Calculated properties

1. Ti$_4$C$_3$Pb (R-3m, rhombohedral): PET-OMAD-S (machine-learned potential) elastic stiffness coefficient c$_{44}$ 58.13 GPa, Poisson's ratio (Voigt–Reuss–Hill average) 0.272, longitudinal sound velocity v$_l$ (polycrystalline) 6.162 km s⁻¹, polycrystalline shear wave velocity 3.451 km s⁻¹, Debye temperature from elastic constants 491.5 K
2. Pt$_6$InAl (P4/mmm, tetragonal): SCAN E$_{form}$ -0.65 eV per atom
3. BaSnF6 (Fm-3m, no. 225): DFT (PBEsol) calculated E$_g$ (direct) 5.882 eV
4. TaI$_3$Br (C2/m, monoclinic): rVV10 (remark: without LO-TO splitting) top zone-centre optical mode 224 cm-1
5. Ba2MgZnN (P4/mmm): DFT (PBEsol) N(E) within ~0.2 eV of E$_F$ 0.640 states/eV per atom, polycrystalline shear modulus in the Voigt-Reuss-Hill approximation 23.76 GPa, modulus of elasticity (Hill average) 59.49 GPa, elastic stiffness coefficient c$_{11}$ 76.16 GPa, elastic stiffness coefficient c$_{12}$ 15.59 GPa, elastic stiffness coefficient c$_{13}$ 20.68 GPa
6. BiSb3As4S4 (Cm): rev-vdW-DF2 E$_{form}$ -0.16 eV per atom
7. C14H12F4I2N2 (P21/c): rVV10 average volume per atom 11.6 A^3/atom [expt.: volume = 12.43 Å³/atom (123 K, diffraction)]
8. L12 PtNi$_3$, ferromagnetic: hybrid DFT (HSE06) calculated energy band gap 0.00 eV
9. Ni$_3$Cu$_5$ (P4mm, tetragonal), -1% [110] uniaxial strain: DFT (r2SCAN) cell parameter a 3.508 angstrom, cell length c 7.147 angstrom, D$_{calc}$ 9.323 g/cm^3, mean nearest-neighbour distance 2.465 angstrom, minimum first-shell coordination distance d$_{min}$ of Ni 2.460 angstrom, longest Ni bond length in the first coordination shell 2.521 angstrom
10. InSbO4 (Cmmm), on the lattice of BiSbO4: hybrid DFT (HSE06) calculated energy band gap 1.02 eV
11. InGaAl8As4P6 (Pm), -1.5% biaxial strain in the (001) plane: DFT (PBEsol) (remark: doubtful) electron band mass 0.33 mₑ
12. Ba$_2$SrI$_6$ (P-62m, hexagonal): DD-RSH-CAM calculated energy band gap 4.47 eV
13. Zr$_4$WN$_4$ (I4/m, tetragonal): DFT (r2SCAN) average volume per atom 12.7 A^3/atom
14. SrPbH$_2$O$_2$ClBr (P3m1, trigonal), -0.8% [11-20] uniaxial strain: B1WC calculated energy band gap 4.06 eV
15. BaGa2In2O7 (R32): hybrid DFT (HSE06) calculated E$_g$ (direct) 3.225 eV
16. TiTeSe$_2$ (Pm, monoclinic): rev-vdW-DF2 (remark: doubtful: the average over energy may be far from the value at the Fermi level itself, and can even change the other way) N(E) within ~0.2 eV of E$_F$ 0.240 states/eV per atom